DFT results

lead(II) iodide, atomically thin sheet, bilayer, 180° twist, I above subsurface I / PBE+D3(BJ) / bilayer binding energy: 0.190 J/m^2
ThAg2 (P6/mmm) / DFT-r2SCAN / theoretical bandgap energy: 0.00 eV
MoWSi4 (P4/mmm), 1 + 1 superlattice / DFT (LDA) / N(E) within ~0.4 eV of E_F: 0.130 states/eV per atom
CoPt2Cu3 (P3m1) / MACE-MPA-0 (machine-learned potential) / bulk modulus K: 183 GPa
NaAgO (P4/mmm), 2:2 superlattice / DFT-r2SCAN / E_f: -0.67 eV atom⁻¹
GeBi2SeTe3, atomically thin sheet, bilayer, 180° twist, Te on top of Se / rev-vdW-DF2 / a: 4.259 Å / mean nearest-neighbor separation: 2.999 Å / thickness excluding van der Waals radii: 25.09 Å / vertical separation of the two layer centers: 14.07 Å
HfZrC2 (P-6m2) / DFT-r2SCAN (remark: doubtful: it includes the strain energy of another functional's geometry) / E_f: -0.91 eV atom⁻¹
NbOS, atomically thin sheet / optB86b-vdW / N(E) within ~0.2 eV of E_F: 1.202 states/eV per atom
3R-molybdenum diselenide (R3m) / GFN1-xTB (tight binding) (remark: doubtful: it relaxed to a cell whose proportions differ from the given one's by over 8%) / average volume per atom: 20.2 Å^3/atom
La2Br3Cl3 (P-3), 2 + 2 superlattice / DFT-r2SCAN / density: 4.420 g/cm3 / mean nearest-neighbor separation: 2.985 Å / a: 7.798 Å / unit-cell parameter c: 8.903 Å / average distance from Br to its 3 nearest neighbors: 3.114 Å / average distance from Cl to its 3 nearest neighbors: 2.982 Å
A15 Nb3Ir / SCAN (remark: doubtful: it includes the strain energy of another functional's geometry) / E_f: -0.57 eV atom⁻¹
Mg4S2SeTe (Pm) / DFT-PBE / average distance from Mg to its 4 nearest neighbors: 2.588 Å
MnBi2Te4, atomically thin sheet / PBE+D3(BJ) / CBM depth below vacuum: 4.05 eV
cubic SrTiO3 (Pm-3m) / DFT-r2SCAN (remark: doubtful) / directionally averaged hole effective mass (harmonic mean): 1.150 m_0
cobalt bromide, atomically thin sheet / LDA+U / CBM depth below vacuum: 4.81 eV
indium monoselenide, atomically thin sheet / PBE+D3 (remark: doubtful: it includes the strain energy of another functional's geometry) / E_f: -0.48 eV atom⁻¹
Ta2AsP (Imm2) / DFT-PBE / E_f: -0.74 eV atom⁻¹
La2AlGaO6 (P4/mmm), 2:2 superlattice / PBEsol+D3 / theoretical bandgap energy: 3.33 eV
InGaP2 (Pmc2_1), 1:1 superlattice / DFT-PBE / conduction-band effective mass: 0.07 m_0; vs measured: InGaP2 (alloy, F-43m): electron mass = 0.092 m_e (film, optically detected cyclotron resonance)
B3 aluminum phosphide / SevenNet-0 (machine-learned potential) / average volume per atom: 20.8 Å^3/atom
AlGaCO (R3m), 2:2 superlattice / DFT-PBEsol / density: 4.354 g/cm3 / mean nearest-neighbor separation: 1.935 Å / a: 3.261 Å / unit-cell parameter c: 30.99 Å / average distance from Ga to its 4 nearest neighbors: 2.000 Å / average distance from Al to its 4 nearest neighbors: 1.962 Å
Ti4CoNiCu2 (P4mm), 1:1 superlattice / PET-OMat-S (machine-learned potential) / E_f: -0.20 eV atom⁻¹
gallium telluride, atomically thin sheet, bilayer, parallel stacking, Te over Te / PET-OMat-S+D3(BJ) (machine-learned potential) / bilayer binding energy: 0.176 J/m^2
TaTiNb2Re4 (P2/m), 1 + 1 superlattice / DFT-PBE (remark: doubtful: it includes the strain energy of another functional's geometry) / E_f: -0.22 eV atom⁻¹